Formula & Symmetry & Case & Theory & Remark & V/N [Å3/atom] & observed \\
\hline
Cu2In & #160 & - & PET-OMAD-S (machine-learned potential) & - & 15.2 & - \\
Cd3GaIn2Sr2Zn2 & #5 & - & N12 & - & 24.0 & - \\
L12 MnNi3 & - & uniaxially strained by +1% along [001] & MEAM (force field) & - & 11.3 & unstrained MnNi3 (Pm-3m): volume 11.60 Å³/atom (diffraction) \\
BY2 & #166 & - & mBEEF & - & 27.2 & - \\
Ba2CuIr & #160 & under an applied pressure of 1 GPa & GGA-PBEsol & - & 31.9 & - \\
Se2Te4W3 & #187 & uniaxially strained by -1.6% along [0001] & r2SCAN+rVV10 & - & 24.3 & - \\
Te2V & #186 & - & HSE06+D3(BJ) & doubtful & 24.1 & Te2V (C2/m): volume 24.47 Å³/atom (diffraction) \\
Ge3Ni4Sn5 & #215 & uniaxially strained by +2.4% along [001] & HSE & - & 18.4 & - \\
Ba2CdF6 & #164 & - & SevenNet-0+D3(BJ) (machine-learned potential) & - & 16.4 & - \\
AgBiBr6Li2 & #146 & biaxial ε∥ = +1%, (0001) plane & r²SCAN & - & 27.9 & - \\
Ga2MgNi2Y & #164 & - & rev-vdW-DF2 & - & 16.5 & - \\
In3AlAsSb3 & Amm2 & - & r2SCAN+SOC & - & 32.0 & - \\
Co2CuTa3 & #164 & - & PET-OMat-S (machine-learned potential) & - & 14.5 & - \\
SrRhCl6 & R-3m & - & r²SCAN & doubtful: it relaxed to a cell whose proportions differ from the given one's by over 8% & 25.1 & - \\
CrMo4 & #166 & - & r²SCAN & - & 14.9 & - \\
NbPt2 & Immm & +0.8% biaxial strain in the (001) plane & GGA-PBEsol & - & 15.7 & unstrained NbPt2 (Immm): volume 15.60 Å³/atom (diffraction) \\
Ga4Sn & #12 & - & GGA-PBEsol & - & 20.7 & - \\
Rb2Ra2SO2 & C2/m & - & PET-MAD-S 1.6 (machine-learned potential) & - & 32.0 & - \\
Ir2Mg3RhSi3 & #189 & - & PET-OMAD-S (machine-learned potential) & - & 14.4 & - \\
Mg2STe & #156 & uniaxially strained by -1% along [0001] & PET-OMat-S (machine-learned potential) & - & 28.3 & - \\
GeMoSi & #153 & under an applied pressure of 3 GPa & GGA-PBEsol & - & 13.8 & - \\
GaLiPbZn2 & #119 & - & GGA-PBEsol & - & 21.0 & - \\
SSe3Sn5Te & #160 & uniaxially strained by -1.5% along [0001] & r²SCAN & - & 27.8 & - \\
LaScIn2N4 & Cmmm & - & GGA-PBEsol & - & 13.6 & - \\